Compound & Symmetry & System & Method & Remark & Volume [Å^3/atom] & lab value \\
\hline
wurtzite gallium(III) arsenide & - & - & PBE & - & 24 & GaAs (F-43m): volume = 22.59 Å³/atom (diffraction) \\
anatase (titania) & - & +2% biaxial strain in the (001) plane & PBEsol & - & 12 & unstrained TiO2 (I41/amd): volume = 11.35 Å³/atom (298 K, diffraction) \\
SnPt$_2$S$_3$Se$_3$ & P3m1 & - & PET-OMat-S+D3(BJ) (machine-learned potential) & doubtful: it relaxed to a cell whose proportions differ from the given one's by over 8% & 20 & - \\
YH2F & P4/mmm & - & vdW-DF-C09 & - & 19 & - \\
cinnabar mercuric telluride & - & - & PW91 & - & 30 & HgTe (F-43m): volume = 34.01 Å³/atom (diffraction) \\
ordered NaTa$_{0.5}$Nb$_{0.5}$O$_3$ & P4/mmm & -3% biaxial strain in the (001) plane & PET-OMat-S (machine-learned potential) & - & 12 & - \\
Pt$_8$In$_2$Te & P4/mmm & -1.5% biaxial strain in the (001) plane & PBEsol & - & 17 & - \\
Mg5In & R32 & - & PBEsol & - & 22 & - \\
HfCoSi & F$\bar{4}$3m & - & PBEsol & - & 16 & - \\
Ga4ScAlN6 & Cm & -2.4% uniaxial strain along [001] & PET-MAD-S 1.6 (machine-learned potential) & - & 12 & - \\
FeCoPd & I4mm & - & EAM (force field) & doubtful: it relaxed to a cell whose proportions differ from the given one's by over 8% & 13 & - \\
CaS$_3$ (calcium trisulfide) & Pmm2 & - & PBEsol & doubtful: the k-mesh, or the interpolation on it, may be too coarse & 21 & - \\
Ru4IrNi3 & Fmm2 & - & PET-OMat-S (machine-learned potential) & - & 13 & - \\
PbSnSSe & P4/mmm & - & PET-MAD-S 1.6 (machine-learned potential) & - & 27 & - \\
Zr$_3$N$_2$O$_3$ & Cmc2$_1$ & - & MACE-MPA-0 (machine-learned potential) & - & 15 & - \\
ZrGeO4 & P-4m2 & - & SevenNet-0 (machine-learned potential) & - & 11 & ZrGeO4 (I41/a): volume = 10.41 Å³/atom (diffraction) \\
Hg$_3$S$_2$Te & P3m1 & - & Stillinger-Weber (force field) & - & 28 & - \\
Ga7AlSb8 & Pmm2 & -2.4% biaxial strain in the (001) plane & PET-MAD-S 1.6 (machine-learned potential) & - & 28 & - \\
HfSiCSn & R3m & - & rev-vdW-DF2 & - & 18 & - \\
CO$_2$ (carbon dioxide) & C2 & -1.5% biaxial strain in the (001) plane & PET-MAD-S 1.6+D3(BJ) (machine-learned potential) & - & 9 & unstrained CO2 (Pa-3): volume = 14.82 Å³/atom (150 K, diffraction) \\
L10 NiFe & - & +0.5% uniaxial strain along [100] & PBEsol & - & 11 & unstrained NiFe (P4/mmm): volume = 11.49 Å³/atom (diffraction) \\
Pb$_3$Hg$_2$S$_5$ & C2/m & - & vdW-DF-cx & - & 24 & - \\
NiAs-type scandium monotelluride & - & - & PW91 & - & 26 & - \\
Mn$_{2}$O$_{8}$SSe & Amm2, no. 38 & +1% equibiaxial strain in (001) & PBE & - & 13 & - \\